First-principles data

Calculations on BeSe (P42/mnm) (uniaxially strained by -2% along [001]) with GFN1-xTB (tight binding) yield an energy relative to the unstrained cell of 3.999 meV/atom and a uniaxial stress, positive in tension of -3.631 GPa.

With HISS, we obtain for VMo3N4 (P-6m2) a density of states within about 0.2 eV of the Fermi level of 0.265 states/eV per atom.

With GGA-PBEsol, we obtain for BaB2SnO6 (R-3) (-1% biaxial strain in the (0001) plane) a volume of 13 Å³/atom.

Calculations on ordered TiPtGe0.75Si0.25 (Amm2) with rev-vdW-DF2 yield a computed smallest direct gap of 0.954 eV.

In the lab, unstrained InPS4 (I-4) shows a band gap of 3.44 eV. With DD-RSH-CAM, we obtain for InPS4 (I-4) (uniaxially strained by +1.5% along [001]) a computed band gap of 4.0 eV.

Calculations on ordered BaRh2GaAs0.5P0.5 (Amm2) with r2SCAN+D3(BJ)-ATM+SOC yield a density of states within about 0.4 eV of the Fermi level of 0.294 states/eV per atom and an energy of mixing from BaRh2GaAs and BaRh2GaP in the I4mm structure of 1.573 meV/atom.

In experiments on unstrained AuZn (CsCl type, Pm-3m), the band gap is 0 eV (a metal, no gap). Calculations on AuZn (P4/nmm) (on the lattice of AuAl) with HSEsol yield a computed band gap of 0.0 eV.

Calculations on NbVW (Imma) with GGA-PBEsol yield a volume of 16 Å³/atom.